DFT results

crystal & symmetry & functional & remark & result & measured \\
\hline
LiCuMnCl6 & P42nm & HSE06 & - & computed least direct gap 2.24 eV & - \\
Tl$_2$MnSnI$_6$ & R3 & HSE06 & - & computed least direct gap 2.62 eV; computed band gap with spin-orbit coupling 2.42 eV & - \\
CsCoNpSe$_3$ & Cmcm & HSE06 & - & computed least direct gap 0.84 eV & - \\
Sr2ZnTeO6 & C2/m & HSE06 & - & computed least direct gap 3.46 eV; computed band gap with spin-orbit coupling 3.47 eV; computed least direct gap with spin-orbit coupling 3.47 eV & band gap 4.14 eV (powder, 298 K, diffuse reflectance) \\
HoScS$_3$ & Pnma & HSE06 & 4f levels left out & computed least direct gap 2.96 eV & - \\
C$_{28}$H$_{22}$N$_4$ & P$\bar{1}$ & HSE06 & - & computed least direct gap 2.61 eV; computed band gap with spin-orbit coupling 2.59 eV & - \\
Cs6AuH5 & C2/m & HSE06 & - & computed least direct gap 2.88 eV; computed band gap with spin-orbit coupling 2.84 eV; computed least direct gap with spin-orbit coupling 2.84 eV & - \\
La$_5$Si$_3$N$_9$ & Cmce & HSE06 & - & computed least direct gap 2.92 eV; computed band gap with spin-orbit coupling 2.92 eV & - \\
CsCu$_2$AuS$_2$ & C2/m & r2SCAN+rVV10 & - & computed least direct gap 1.98 eV; computed band gap with spin-orbit coupling 1.45 eV & - \\
Ag$_2$AlBS$_4$ & I$\bar{4}$ & HSE06 & - & computed least direct gap 3.41 eV; computed band gap with spin-orbit coupling 3.21 eV & - \\
C$_{19}$H$_{14}$F$_3$N$_3$ & P$\bar{1}$ & HSE06 & - & computed least direct gap 2.89 eV; computed band gap with spin-orbit coupling 2.84 eV & - \\
Ba$_2$NdRuO$_6$ & C2/m & HSE06 & 4f levels left out & computed least direct gap 2.46 eV & - \\